Formula	Symmetry	Case	Functional	Remark	Result	measured
tetragonal Ta3W2Ru	P4/mmm	-	r²SCAN	-	atomic volume 16.5 A^3/atom	-
Au2AgZn	P4/mmm	at 16 GPa	WC	-	atomic volume 14.9 A^3/atom	-
orthorhombic Pb2Sn2SSe3	Pmm2	[010] axis strained uniaxially by +0.75%	r²SCAN	-	longest Se–neighbour distance in the first coordination sphere 3.231 Å; average transverse strain -0.010 %	-
tetragonal Cs2SbOF5	I4mm	-	r²SCAN	-	lowest ω_opt(Γ) (< 0 if imaginary) 44.01 1/cm; average high-frequency dielectric constant 2.116; mean long-wavelength refractive index 1.455; extraordinary minus ordinary refractive index 0.012	-
monoclinic CuSnSeS2	C2/m	in the unit cell of PdSnSeS2	r2SCAN+rVV10	-	average nearest-neighbor distance 2.369 Å; ⟨d⟩ from the Cu site to its 4 NNs 2.373 Å	-
Ba2Sr2InGa3Al4	I4mm	+3% shear strain between [110] and [001]	MACE-MPA-0 (machine-learned potential)	without LO-TO splitting	highest optical phonon frequency at Γ 225 1/cm	-
rock-salt magnesium sulphide	Fm-3m	-	PBEsol	-	average κ_L at 300 K 18.22 W m⁻¹ K⁻¹; direction-averaged lattice contribution to the thermal conductivity at 300 K with every element isotopically pure 19.18 W m⁻¹ K⁻¹	-
monoclinic AgAuS2	C2/m	-	HISS	-	computed direct gap E_g,dir 2.574 eV	-
orthorhombic ScIn3Bi2O4	Amm2	-	r²SCAN	-	atomic volume 18.8 A^3/atom	-
tetragonal HfZr2SiO8	I-42m	at 15 gigapascals	HSE06	-	computed E_gap 5.89 eV	-
triclinic MgZn4Te2Se3	P1	-	HSE06	-	computed E_gap 2.47 eV	-
tetragonal ZrTi2CdIn2	I4/mmm	-	r²SCAN	-	E_f -0.22 eV/atom	-
stannite-type copper zinc tin sulfide	-	-	r²SCAN	-	average κ_L at 300 K 9.805 W m⁻¹ K⁻¹; phonon thermal conductivity κ_ph in the plane normal to c at 300 K 10.04 W m⁻¹ K⁻¹; phonon thermal conductivity along the c-axis at 300 K 9.331 W m⁻¹ K⁻¹; direction-averaged lattice contribution to the thermal conductivity at 300 K with every element isotopically pure 9.933 W m⁻¹ K⁻¹	thermal conductivity 3 W/(m K) (300 K, measured total conductivity of a poor electrical conductor)
orthorhombic Zr2Ta3Al	Cmmm	-	r²SCAN	doubtful: the cell and its end members may not have kept one structure	alloy formation enthalpy from the Cmmm parent compounds Ta5Al and Zr5Al 122.4 meV/atom	-
KTaAs2	I-42d	+1.6% biaxial strain in the (001) plane	evGW@r2SCAN	-	computed direct gap E_g,dir 1.345 eV	-
trigonal ZrPt3S8	P-3m1	in the unit cell of Hf3ZrS8	HSE06+D3(BJ)	-	computed E_gap 1.41 eV	-